First-principles data

Q: What does r2SCAN give for Ag3AsSe4 (P-43m)?
A: The mean atomic volume is 26 Å³/atom.

Task: estimate the r2SCAN+D3(BJ)-ATM result for trigonal Ti2YN3 (P-3m1).
Answer: mean atomic volume 11 Å³/atom

Task: estimate the r2SCAN+rVV10 result for V2S5 (P21/m) (+1% biaxial strain in the (001) plane).
Answer: mean atomic volume 20 Å³/atom

Task: estimate the PBEsol result for rhombohedral Sn2Pb3SeTe4 (R-3m).
Answer: mean atomic volume 31 Å³/atom

Task: estimate the PET-OMat-S (machine-learned potential) result for TaPd2 (Immm).
Answer: mean atomic volume 16 Å³/atom
Experimentally, it has a volume of 15.36 Å³/atom (diffraction).

Q: What does r2SCAN+rVV10 give for monoclinic GaIn5AsPSb4 (Cm)?
A: The mean atomic volume is 31 Å³/atom.

Task: estimate the PET-OMat-S (machine-learned potential) result for tetragonal CuAg2W (I4/mmm).
Answer: mean atomic volume 16 Å³/atom

Q: What does PBEsol give for alpha-GaAgO2 (uniaxial strain ∥ [11-20]: +1%)?
A: The mean atomic volume is 12 Å³/atom.
In experiments on unstrained GaAgO2 (Pna21), the volume is 13.59 Å³/atom (293 K, diffraction).

Task: estimate the PET-OMAD-S (machine-learned potential) result for tetragonal InGa3P2Bi2 (P-4m2).
Answer: mean atomic volume 27 Å³/atom

Q: What does MACE-MPA-0 (machine-learned potential) give for tetragonal GaHg2Ca3 (P4/mmm)?
A: The mean atomic volume is 27 Å³/atom.

Q: What does PET-OMat-S (machine-learned potential) give for orthorhombic ZnHg2Cd2S5 (Imm2)?
A: The mean atomic volume is 25 Å³/atom.

Task: estimate the PBEsol result for cubic Zn2Ge (Fm-3m).
Answer: mean atomic volume 17 Å³/atom

Q: What does PET-OMAD-S (machine-learned potential) give for trigonal SrPb2S3 (P-3m1)?
A: The mean atomic volume is 26 Å³/atom.

Task: estimate the r2SCAN result for Sn3Ge4S3Se4 (R3m) (remark: doubtful: it relaxed to a cell whose proportions differ from the given one's by over 8%).
Answer: mean atomic volume 25 Å³/atom

Task: estimate the PBEsol result for cubic ordered MgS0.25Se0.75 (Pm-3m).
Answer: mean atomic volume 20 Å³/atom

Q: What does mBEEF give for tetragonal Ag3ScLa2 (P4/mmm)?
A: The mean atomic volume is 25 Å³/atom.

Q: What does GFN1-xTB (tight binding) give for GeSiC2 (P-4m2) (-1.2% biaxial strain in the (001) plane)?
A: The mean atomic volume is 12 Å³/atom.

Q: What does HSE06 give for tetragonal MnCrCaP2 (I-4m2) (remark: doubtful: it relaxed to a cell whose proportions differ from the given one's by over 8%)?
A: The mean atomic volume is 18 Å³/atom.

Q: What does SevenNet-0 (machine-learned potential) give for InGa2AlSb2As2 (Cm) (-3% uniaxial strain along [001])?
A: The mean atomic volume is 28 Å³/atom.

Task: estimate the r2SCAN result for tetragonal AgLa5 (P4/mmm).
Answer: mean atomic volume 33 Å³/atom

Task: estimate the PET-OMAD-S (machine-learned potential) result for SrMg2As2 (P-3m1) (+3% uniaxial strain along [0001]).
Answer: mean atomic volume 25 Å³/atom

Task: estimate the r2SCAN+rVV10 result for Mn3Al (Fm-3m) (remark: not the ground state; doubtful).
Answer: mean atomic volume 14 Å³/atom

Q: What does r2SCAN+rVV10 give for monoclinic ZnN6 (C2) (uniaxial strain ∥ [100]: +2%)?
A: The mean atomic volume is 14 Å³/atom.

Task: estimate the SevenNet-l3i5 (machine-learned potential) result for tetragonal ZnCd5O6 (P-4m2).
Answer: mean atomic volume 20 Å³/atom